First-principles data

Formula	Symmetry	Case	lab value	Method	Average volume per atom [A^3/atom]
Si2SnGe	P-4m2	-	-	LAK	25.1
Li2H2OS	Pm	-	-	DFT (PBEsol)	10.7
Ba2OI2	Ibam	(001) biaxial strain, ε = -0.75%	-	DFT (PBE)	37.0
CuGaBS4	I-4	-	-	MACE-MPA-0 (machine-learned potential)	17.8
BaTiO3	Cmcm	at 4 GPa	BaTiO3 (R3m) at ambient pressure: volume = 12.84 Å³/atom (diffraction)	SevenNet-0 (machine-learned potential)	13.2
AuCuSn2	P-3m1	(0001) biaxial strain, ε = +1.6%	-	DFT-LDA	20.1
MoP	P-6m2	-	volume = 14.35 Å³/atom (diffraction)	DFT (PBEsol)	14.1
Ti2SSe3	P3m1	-	-	PBE+D3(BJ)	19.9
ZrNbCl6	Fm-3m	-	-	RPBE	30.6
GaInAsN	R3m	-	-	DFT (PBE)	19.8
TaSbS5	I4mm	-	-	DFT (PBEsol)	33.0
InGaAlAs3	Cm	uniaxially strained by +1% along [001]	-	GFN1-xTB (tight binding)	23.6
GaAl5P2Sb4	Cm	+1.5% uniaxial strain along [010]	-	PET-OMat-S (machine-learned potential)	27.0
CuAu-ordered Ga2AsSb	P-4m2	-	-	SCAN	25.5
PdPtGeSi	Pm	(001) biaxial strain, ε = +1%	-	DFT (PBEsol)	15.5
NaFeAs	P4/nmm	(001) biaxial strain, ε = -1%	-	PET-OMat-S (machine-learned potential)	17.9